ZrW3Si4 (Pmm2, #25), -0.5% uniaxial strain along [010] by GGA-PBE -> density of states within about 0.2 eV of the Fermi level 0.421 states/eV per atom
Ti2IrPtSi4 (Pm, #6) by PET-MAD-S 1.6 (machine-learned potential) -> lowest optical phonon at the zone centre (negative if imaginary) 40.44 cm⁻¹
NaLiClBr (R3m), at 1 GPa by MACE-MPA-0 (machine-learned potential) -> volume 21.3 Å³ per atom
ordered Hf0.25Ti0.75O2 (C222, #21) by HSE06 -> theoretical smallest direct gap 3.735 eV
ordered GeTe0.5Se0.5 (R3m, #160), -2% biaxial strain in the (0001) plane by PBE0 -> theoretical smallest direct gap 1.094 eV
CsAsF6 (R-3), on the lattice of RbAsF6 by GGA-PBEsol -> lowest optical phonon at the zone centre (negative if imaginary) 80.32 cm⁻¹, mean electronic relative permittivity 2.208, long-wavelength refractive index (mean over directions) 1.486, birefringence (extraordinary less ordinary index) 0.017
Ta2V3C5 (P-6m2), on the lattice of Ta2Nb3C5 by GGA-PBE -> density of states within about 0.2 eV of the Fermi level 0.710 states/eV per atom, spin polarisation near the Fermi level 3.86 %, largest spin moment on one atom 0.736 μB
Au2P3 (C2/m, #12), +3% uniaxial strain along [001] by PET-OMat-S (machine-learned potential) -> volume 19.6 Å³ per atom [observed: unstrained Au2P3 (C2/m): volume = 18.77 Å³/atom (diffraction)]
berndtite (tin(IV) sulfide) (P-3m1, #164), +2.4% biaxial strain in the (0001) plane by PBE+D3(BJ) -> energy relative to the unstrained cell 10.94 meV/atom, mean in-plane stress, positive in tension 3.174 GPa
B2 TiRu by GGA-PBEsol (remark: without LO-TO splitting) -> top optical phonon 231 cm⁻¹
lanthanum yttrium oxide (C2/m, #12), -3% biaxial strain in the (001) plane by GGA-PBEsol -> volume 14.0 Å³ per atom
SiSn (P63mc) by GFN1-xTB (tight binding) -> volume 27.5 Å³ per atom